PBEsol run on β-tridymite SiO2 in P63/mmc, -2.4% uniaxial strain along [11-20] finished: mean atomic volume = 17.2 Å3/atom [lab value: unstrained SiO2 (P63/mmc): volume = 15.23 Å³/atom (diffraction)]
MACE-MPA-0 (machine-learned potential) run on Sr3GaNbO7 in I4mm, (001) biaxial strain, ε = -1% finished: E(ε) − E(0) = 1.672 meV/atom, half-trace of the in-plane stress tensor (compression negative) = -1.905 GPa